* GeI2Cl [C2/m], (13-1) surface: r2SCAN+rVV10 specific surface energy 0.11 J/m²
* CuCd₂GaTe₄ [I4̄2m], (001)-oriented surface: DFT-r2SCAN specific surface energy 0.43 J/m²
* MoMn₃B₄ [Pm]: DFT-r2SCAN volume 9.1 Å3/atom
* Mo₂CoB₂ [Immm]: DFT-r2SCAN modulus of rigidity 211 GPa, Young's modulus E 521 GPa
* Ti₃Nb₂Mo [P2₁/m], (012)-oriented surface: DFT-r2SCAN specific surface energy 2.31 J/m²
* WC-type WN: DFT-r2SCAN crystallographic density D_x 16.13 g/cm^3, energy relative to the most stable decomposition products 326 meV per atom, cohesive energy E_c 6.53 eV/atom, density of states at the Fermi energy 0.49 per eV per atom; vs experiment: density 15940 kg/m³ (hexagonal)
* Li3PaS4 [P2/c]: r2SCAN+rVV10, without spin-orbit coupling, averaged at 300 K, over all directions average hole effective mass 1.46 m_0
* HfCo₃B₂ [P6/mmm]: DFT-r2SCAN E_f -0.49 eV/atom
* BaThN₂ [P6₃/mmc]: DFT-r2SCAN volume 19.6 Å3/atom
* Sr₂Pd₆Ge [C2/m], fluorine interstitial (Fᵢ): DFT-r2SCAN E_b of one added F atom 2.95 eV, relaxation volume of one F interstitial 8.0 Å3, net spin moment change of the simulation cell after inserting one fluorine atom 0.00 Bohr magnetons
* N₆S₅ [C2/c], hydrogen interstitial (Hᵢ): r2SCAN+rVV10, against HSE06's band edges ionization energy of the deepest defect level, measured from the nearer band edge 1.46 eV, donor level below the CBM 1.46 eV, defect acceptor level above the valence band edge 2.90 eV, formation energy of H_i⁺ at the VBM -1.26 eV
* MgTe [F-43m]: vdW-DF3-opt2 volume 33.9 Å3/atom; vs experiment: MgTe (P63mc): volume 32.42 Å³/atom (diffraction)
* ZnSO₄ [F4̄3m], (110)-oriented surface: r2SCAN+rVV10 E_vac − E_VBM 8.30 eV
* SmMnB₄ [Pbam]: DFT-r2SCAN (remark: 4f moments left out) magnetic moment 0.00 Bohr magnetons per atom
* Y4N3 [C2/m]: DFT-r2SCAN average surface energy γ_avg of the Wulff particle 1.087 J/m², proportion of the equilibrium particle surface occupied by the dominant facet type 61 %, degree of flatness of the equilibrium particle shape 1.04, elongation of the equilibrium crystal habit 1.01, sphericity of the Wulff shape 0.83, 5 nm particle formation energy -1.477 eV/atom
* Ta4MoC4 [I4/m], compare: mixture: DFT (LDA) DFT-LDA atomic volume 11.50 Å3/atom, formation energy in the local density approximation -0.637 eV/atom
* Mg3ZnTe4 [I-42m]: G0W0 from r2SCAN theoretical E_g^QP (G₀W₀) 3.67 eV
* G-phase Zr₆Co₇Al₁₆: DFT-r2SCAN modulus of rigidity 101 GPa, Young's modulus E 244 GPa
* Ti₃C₂Bi [P6₃/mmc]: DFT-r2SCAN bulk modulus B_0 144 GPa
* HfZr₂Se₆ [P3̄m1]: r2SCAN+rVV10 volume 25.5 Å3/atom
* LaAuO [P4/nmm]: DFT-HSE06 theoretical E_g^dir 0.89 eV
* MgAu₂(SO₄)₄ [Fdd2]: DFT-HSE06 volume 14.0 Å3/atom
* MgAl₂Se₄ [R3̄m], scheme: MBD-FI, parts: layers: HSE06+TS (on r2SCAN+rVV10's structures) interlayer binding energy at the HSE06+TS level 19.8 meV Å⁻²
* CaYAlO4 [I4mm]: DFT-r2SCAN magnetic moment 0.00 Bohr magnetons per atom